Calculated properties

compound  symmetry  system  theory  remark  result  lab value
ordered TaW0.5Mo0.5S4  Pmm2  neutral interstitial O atom, pure-element reservoirs, 24-atom supercell  PBE+D3(BJ)  doubtful: the cell, or its vacuum, may be too small for this result  formation energy E_f -0.50 eV  -
Al5GaN6 (10-10) surface  P31m  t_film = 9.4 Å  PBEsol  -  surface energy σ 2.41 J m⁻²  -
4H-SnS2  P6_3mc  freestanding sheet, thickness 1 layer  LDA (VWN)  -  computed smallest direct gap 1.663 eV  bulk SnS2 (P-3m1): smallest direct gap = 2.88 eV (optical measurement)
kesterite-type Cu2ZnGeTe4  -  Al dopant on a Zn site, substituted fraction x = 1/5  LDA  doubtful: it includes the strain energy of another functional's geometry  energy of substitution 0.01 eV  -
Cs2SnBrCl5 (100) surface  I4mm  t_film = 11.1 Å  r2SCAN  doubtful: it includes the strain energy of another functional's geometry  surface energy σ 0.12 J m⁻²  -
CsScF4 (100) surface  I-4m2  t_film = 8.1 Å  PBE  -  valence band maximum below the vacuum level 8.01 eV  -
La2O3  P6/mmm  -  r2SCAN  -  computed widest gap in the density of states around EF 1.921 eV; computed HOMO-LUMO gap 1.921 eV  La2O3 (hexagonal, P-3m1): band gap = 5.8 eV
Nb5CN4 (001) surface  I4/m  t_film = 6.6 Å  r2SCAN  doubtful: it includes the strain energy of another functional's geometry  surface energy σ 1.43 J m⁻²  -
SnSi2Ge3 (010) surface  Imm2  6.1-Å-thick slab passivated with hydrogen  LDA  doubtful: it includes the strain energy of another functional's geometry  surface energy referenced to the bulk and molecular H2 0.085 J m⁻²  -
ordered Sn0.25Si0.75O2  Immm  -  MACE-MPA-0+D3(BJ) (machine-learned potential)  -  ΔEf -2.54 eV/atom  -
SiGe5N8  Pm  neutral Si-on-Ge antisite (site 1 of 5), 42-atom cell  r²SCAN+D3(BJ)  -  computed widest gap in the density of states around EF 2.820 eV; computed HOMO-LUMO gap 2.820 eV  -
MgCd3O4  P-43m  -  MACE-MPA-0+D3(BJ) (machine-learned potential)  -  average volume per atom 15.3 Å^3/atom  -
PtCu5  P-3m1  (10-10) surface, 4.5 Å film  PBEsol  -  surface energy σ 1.86 J m⁻²  -
hübnerite (MnWO4)  -  (001) surface, t_film = 10.0 Å  PBE+U  -  largest local spin magnetic moment μ_spin 4.486 Bohr magnetons  -
MgSnN2  R3m  S dopant on a N site (next to 3 Mg and 1 Sn), substituted fraction x = 1/14  PBE+D3  doubtful: it includes the strain energy of another functional's geometry  energy of substitution -0.98 eV  -
ordered In0.5Ga0.5S  R3m  freestanding sheet, thickness 1 layer  PBE0@PBE  doubtful  valence band maximum below the vacuum level 7.09 eV  -
Ti2NbN3 (001) surface  I4/mmm  t_film = 6.5 Å  PBE  -  mean nearest-neighbour (NN) spacing 2.093 Å; film thickness t from the outermost nuclear positions 4.508 Å; separation of the closest pair of atoms 2.019 Å  -
AuInGa  F-43m  -  PBE  doubtful  electronic DOS in a window of about ±0.4 eV centered on the Fermi energy 0.298 states/eV per atom  -
ScZnAlO4  R3m  Hg dopant on an Al site, substituted fraction x = 1/4  PBE  doubtful: the moment doesn't fit the electron count, so bands are partly filled on this k-mesh  net spin magnetic moment per cell 0.875 Bohr magnetons; largest local spin magnetic moment μ_spin 0.182 Bohr magnetons  -
chalcopyrite AgGaS2  I-42d  (110) surface, 4.0 Å film  PBEsol  -  computed band gap 2.52 eV  bulk AgGaS2 (I-42d): band gap = 2.62 eV (298 K)
KNa2AuO2  Pnnm  Cl substituting for O, 12.5% Cl  PBE  -  lattice constant a 5.863 Å; cell length b 10.92 Å; lattice constant c 3.949 Å; average nearest-neighbor distance at the 4-coordinate dopant site 2.772 Å; change in average atomic volume 10.93 %  -
S  P3221  -  PET-OMat-S+D3(BJ) (machine-learned potential)  -  B0 15 GPa  S (orthorhombic, Fddd): bulk modulus = 7.7 GPa
calcite (CaCO3)  -  Al dopant on a C site, 25% Al doping  PBEsol  -  net spin magnetic moment per cell 1 Bohr magnetons; largest local spin magnetic moment μ_spin 0.192 Bohr magnetons  -
ZrGeTe4  Cmc2_1  -  PBEsol  -  computed widest gap in the density of states around EF 0.302 eV; computed HOMO-LUMO gap 0.302 eV  band gap = 0.5 eV (photoresponse onset)
Ga2NAs  P3m1  neutral missing N atom (site 2 of 2), cell size N_atoms = 32  HSE06  doubtful  net spin magnetic moment per cell 0.008 Bohr magnetons; largest local spin magnetic moment μ_spin 0.001 Bohr magnetons  -
diamond cubic Si  Fd-3m  -  PBEsol  -  highest Γ-point phonon frequency of the simulation cell 509.0 cm⁻¹  -
LaCu2Si2 (100) surface  I4/mmm  t_film = 4.2 Å  PBE  -  mean nearest-neighbour (NN) spacing 2.498 Å; film thickness t from the outermost nuclear positions 2.076 Å; separation of the closest pair of atoms 2.367 Å  -
ordered SnSi0.5Ge1.5N4  Pm  -  PBEsol  -  orientationally averaged electronic relative permittivity εr,∞ 5.506  -
tetragonal rutile SnO2 (001) surface  -  t_film = 8.1 Å  PET-OMAD-S (machine-learned potential)  -  surface energy σ 2.05 J m⁻²  -
MgSn2GeO4  -  freestanding sheet  SCAN  doubtful  valence band maximum below the vacuum level 5.59 eV  -
SiO2  P-1  neutral missing Si atom (site 1 of 2), in the oxygen-rich limit, using a cell of 36 atoms  SevenNet-l3i5 (machine-learned potential)  -  formation energy E_f 7.33 eV  -
Ta2O5  C2/m  (001) surface, 13.8 Å film  PBEsol  -  CBM depth below vacuum 4.33 eV  Ta2O5 (phase not stated): electron affinity = 3.3 eV